1. iron monoaluminide [Pm-3m, cubic], biaxial ε∥ = +0.8%, (111) plane: LDA net magnetic moment 0.30 μB per atom
2. Pd3Cu3Au2 [Cmmm], +1% biaxial strain in the (001) plane: r2SCAN density of states within about 0.2 eV of the Fermi level 0.407 states/eV per atom, energy relative to the unstrained cell 1.312 meV/atom, mean in-plane stress, positive in tension 1.239 GPa
3. Ta5Pd2 [I4/mmm, tetragonal]: MS1 (remark: doubtful: it includes the strain energy of another functional's geometry) formation energy -0.23 eV per atom
4. Rb2SI4 [I4/mmm, tetragonal], lattice parameters set to Rb2SBr4 values: PBEsol hole mass (harmonic mean over directions) 0.500 m_e
5. C22H25Br2NO2S2Pb [P-1]: optB88-vdW hole mass (harmonic mean over directions) 3.980 m_e
6. Mo3Ru3AgAl [Pmm2], +1.5% shear strain between [010] and [001]: r²SCAN+rVV10 density of states within about 0.2 eV of the Fermi level 0.895 states/eV per atom, energy relative to the unstrained cell 0.537 meV/atom, shear stress 0.778 GPa
7. eta-AuSn4 [Ccce, orthorhombic], Ccce (Ccca) before relaxation: TM formation energy -0.16 eV per atom [expt.: AuSn4 (Aea2): formation enthalpy -39.5 kJ/mol (solution calorimetry)]
8. HgCoC4N4Se4 [I-4]: PBEsol formation energy 0.36 eV per atom
9. FeCo3Zn4 [P4/mmm, tetragonal], biaxial ε∥ = +1.5%, (001) plane: r2SCAN lattice constant a 2.654 Å, lattice constant c 14.06 Å, density 8.286 g/cm³, mean distance to the nearest neighbour 2.563 Å, shortest distance from Zn to its first shell of neighbours 2.552 Å, longest distance from Zn to its first shell of neighbours 2.654 Å
10. K2SI3Br3 [Fmm2, orthorhombic]: SCAN (remark: doubtful) hole mass (harmonic mean over directions) 0.788 m_e
11. C7H7IN2S [P-1, triclinic], under 2 GPa pressure: HSE06+D3 calculated band gap 4.01 eV
12. TiNbCo2Cu [P42/mnm, tetragonal]: r2SCAN density of states within about 0.4 eV of the Fermi level 0.775 states/eV per atom, energy relative to the Pmc21 order -0.795 meV/atom